* TiNbC2 [No. 166], Mo at the Ti position (Mo_Ti), 1 in 7: DFT (LDA) density of states within about 0.4 eV of the Fermi level 0.342 states/eV per atom
* TeO3 [No. 62], (100)-oriented surface, 5.3 Å film: SevenNet-l3i5 (machine-learned potential) surface energy 1.01 J/m²
* tungstenite (WS2) [No. 194], two-dimensional structure, 4 layers: DFT (LDA) electron affinity 4.28 eV [lab value: WS2 (R3m): electron affinity = 3.62 eV (film, 1 layer, inverse photoemission with UPS)]
* SnSi2Ge3 [No. 156], neutral Sn antisite on the Si site (Sn_Si) (site 1 of 2), 24-atom cell: DFT-PBEsol density of states within about 0.4 eV of the Fermi level 0.087 states/eV per atom
* GeSb2S2Te2 [No. 160], two-dimensional structure, 2 layers: rev-vdW-DF2 mean distance to the nearest neighbour 2.798 Å, height between the outermost atoms 23.45 Å, mean spacing of the layers 13.08 Å
* InGaNAs [R3m], neutral As-on-Ga antisite, 28-atom cell: DFT-r2SCAN density of states within about 0.4 eV of the Fermi level 0.144 states/eV per atom
* Ba4HfZrPb2O12 [I4/mmm]: PW91 computed band gap 0.00 eV
* W3MoS8 [No. 8], two-dimensional structure, 1 layer: DFT (LDA) ionization potential 6.10 eV